formula; symmetry; system; theory; remark; result; experiment
Sc₃FeIn₃Ge₂; No. 189; (101̄0) facet, 6.1 Å film; HSE06; doubtful: it includes the strain energy of another functional's geometry; γ_surf 0.72 J m⁻²; -
GeBi₂Te₄; No. 166; -; GW (G₀W₀@r2SCAN); -; "calculated maximum gap around the Fermi energy 0.918 eV; calculated E_gap (HOMO-LUMO) 0.918 eV"; band gap 0.2 eV
Co4Ni4Cu5Ru; Pm; -; r2SCAN; doubtful; enthalpy of formation 0.10 eV per atom; -
ScHf₂Zr₄Ti; No. 123; vanadium replacing titanium, 1 in 4; r2SCAN; -; "mean density of states in a window of roughly ±0.4 eV centred on E_F 1.356 states/eV per atom; spin polarization ratio near the Fermi energy 0.94 %; maximum site-projected spin moment 2.693 μB"; -
CoNiSi₂; No. 4; -; LDA; doubtful: it includes the strain energy of another functional's geometry; enthalpy of formation -0.65 eV per atom; -
Sr₂TaNbN₂O₄; No. 79; -; MACE-MPA-0+D3(BJ) (machine-learned potential); -; enthalpy of formation -2.48 eV per atom; -
Ba₂Pd₄Zn₃Ga; No. 115; neutral zinc vacancy (V_Zn) (4-fold site), 30-atom cell; PBEsol; -; mean density of states in a window of roughly ±0.4 eV centred on E_F 0.433 states/eV per atom; -
M-YNbO₄; -; gadolinium replacing niobium (Gd_Nb), 1 in 4; TM; -; "total spin magnetic moment of the cell 5 μB; maximum site-projected spin moment 6.686 μB"; -
La2Ir4Sn3Sb; P-4m2; neutral O interstitial, 30-atom cell, from the pure elements; r2SCAN; -; energy of formation -2.18 eV; -
HfPbS2Te2; -; sheet; HSE06; -; calculated bandgap energy 0.00 eV; -
Ni₂GeS₄; No. 227; -; PET-OMat-S (machine-learned potential); -; cell volume per atom 17.2 Å³/atom; -
SnGeSTe; No. 6; two-dimensional crystal, 2 layers; r2SCAN+rVV10; -; conduction-band effective mass 0.19 m_0; -
L21 TiFe₂Ga; -; -; LDA; -; cell volume per atom 11.5 Å³/atom; volume 12.54 Å³/atom (diffraction)
YNiAl₃; No. 62; (010) facet, 8.0 Å film; rev-vdW-DF2; -; WF 4.22 eV; -
BaPdInSn2; I4mm; (100) surface, 4.8 Å film; r2SCAN; -; "mean nearest-neighbour (NN) spacing 2.827 Å; geometric slab thickness excluding atomic radii 3.398 Å; minimum nearest-neighbour distance 2.612 Å"; -
Cd6Se5Te; P31m; (10-10) surface, 13.1 Å film; HSE06; -; electron affinity 4.11 eV; -
CdZnSeTe; I212121; Sb substituting for Zn, 1 in 8; PBEsol; -; energy of substitution 2.54 eV; -
PdPtSn; P21/m; -; mBEEF; -; calculated bandgap energy 0.00 eV; -
ordered Mg₀.₂Zn₀.₈O; No. 71; (010) facet, 8.5 Å film; r2SCAN+D3(BJ); -; γ_surf 1.16 J m⁻²; -
Ag₈Cu; No. 162; -; LDA; doubtful: it includes the strain energy of another functional's geometry; enthalpy of formation 0.07 eV per atom; -
Ta3NbRu5Co; Cm; -; r2SCAN; -; enthalpy of formation -0.30 eV per atom; -
TiCo₂NiSi₂; No. 11; neutral nickel vacancy (V_Ni), 24-atom cell; HSE06; -; mean density of states in a window of roughly ±0.4 eV centred on E_F 0.333 states/eV per atom; -
SrPd3CuB; P6/mmm; In substituting for Pd, 1 in 18; r2SCAN; -; "cell parameter a 5.585 Å; c lattice constant 7.250 Å; average distance from the dopant site to its 2 nearest neighbors 2.545 Å; atomic volume change ΔΩ/Ω_0 1.606 %"; -
CsLaSTe; No. 160; (112̄0) facet, 11.2 Å film; TASK; -; valence band maximum below the vacuum level 3.92 eV; -